Computed values

formula & space group & case & method & remark & calculated energy band gap [eV] & measured \\
\hline
AuRb$_3$Br$_2$ & I4/mmm & - & HSE06 & - & 3.5 & - \\
GaNaSSe & I2$_1$2$_1$2$_1$ & - & r2SCAN & - & 2.8 & - \\
ZrHfB$_4$ & Immm & with the lattice vectors of HfTaB$_4$ & r²SCAN+D3(BJ)-ATM+SOC & - & 0.0 & - \\
Ta2Nb2AsN3 & Pmm2 & -1.6% biaxial strain in the (001) plane & HSE06 & - & 0.3 & - \\
Sc$_2$MgGeO$_6$ & R-3 & - & HSE06 & - & 6.6 & - \\
PtTiSi & F-43m & pressure: 4 GPa & HSE06 & - & 1.7 & - \\
Ga$_5$In$_3$P$_2$As$_6$ & R3m & +0.8% (0001) biaxial strain & optB86b-vdW & - & 0.0 & - \\
H$_2$Cd$_2$O$_3$ & P-3m1 & - & vdW-DF-cx & - & 0.7 & - \\
thortveitite-type V$_2$Cd$_2$O$_7$ & - & - & evGW0@r²SCAN & - & 4.9 & - \\
RhIrLa & Imma & - & HSEsol & - & 0.0 & - \\
Ca2Au2PSb & P3m1 & at 4 GPa & MS2 & - & 0.0 & - \\
Pt$_2$P$_3$N & P2$_1$ & -3% [010] uniaxial strain & LAK & - & 0.5 & - \\
lanthanum copper tin sulfide LaCuSnS3 & Ama2 & on the lattice of YCuSnS3 & r²SCANh+SOC & doubtful: a control may not isolate what it is meant to, or may not be quite as described & 1.8 & - \\
NiCuCaP$_2$ & I-4m2 & - & PBEsol & - & 0.0 & - \\
RbBrF$_2$ & P6$_3$/mmc & sheared by +0.75% between the [0001] and [1-100] axes & r2SCAN & - & 3.4 & - \\
Na$_3$LiI$_4$ & I-42m & - & evGW0@r²SCAN & - & 6.7 & - \\
OsNbSb & F-43m & - & LDA & - & 0.2 & - \\
Al2NP & Pmn21 & +1% biaxial strain in the (001) plane & r2SCAN & - & 0.7 & - \\
Sr7CaP4 & R3m & - & HISS & - & 0.0 & - \\
In2Ga2AlAs4P & Cm & - & DD-RSH-CAM & - & 1.3 & - \\
CdRbClBr$_2$ & P2$_1$/m & -1.5% (001) biaxial strain & LDA & - & 2.7 & - \\
Cu3Au-type Pt$_3$Hf & - & -1.5% (001) biaxial strain & r2SCAN & - & 0.0 & - \\
VLiMgO$_4$ & Cmcm & pressure: 2.5 GPa & HSE06 & - & 5.2 & VLiMgO4 (Cmcm) at ambient pressure: band gap = 3.43 eV (powder, UV-Vis diffuse reflectance) \\
SbRuO3 & R3c & on the lattice of SbCrO3 & HISS & - & 0.0 & - \\
GaAu$_3$Sb$_2$ & I4/mmm & - & HSE06 & - & 0.0 & - \\
TiCo$_5$ & Amm2 & - & r2SCAN & doubtful & 0.0 & - \\
NbSiC$_2$ & P6$_3$mc & - & HSEsol+SOC & - & 0.0 & - \\
Mg3Ir2RhSi3 & P-62m & - & HSE06 & - & 0.0 & - \\
Al$_2$Ga$_2$P$_3$Sb & C2 & pressure: 3 GPa & SCAN & - & 1.3 & - \\
Sr3PbS4 & Pm-3m & - & PBEsol & - & 1.4 & - \\
Zn$_2$SrK$_2$S$_4$ & C2/m & - & HSE06 & - & 3.2 & - \\
Ti$_2$Hf$_2$CN$_2$ & Imm2 & - & PBEsol+DMFT & - & 0.0 & - \\